Calculated properties

| compound | space group | case | functional | result | expt. |
|---|---|---|---|---|---|
| GaNiW4S8 | F-43m, no. 216 | - | r²SCAN | computed energy gap 0.00 eV | - |
| Sn3Cu2Au | P63/mmc, no. 194 | - | GGA-PBEsol | near-Fermi-level density of states (DOS, window half-width ≈ 0.4 eV) 0.328 states/eV per atom | - |
| Be3N2 | P63/mmc, no. 194 | (0001) in-plane biaxial strain of +1.5% | rMS-RPBEl | computed energy gap 3.65 eV | Be3N2 (Ia-3): band gap = 3.8 eV (film, ellipsometry) |
| monoclinic Ag2CO3 | - | - | LDA | computed energy gap 0.48 eV | band gap = 2.5 eV (monoclinic) |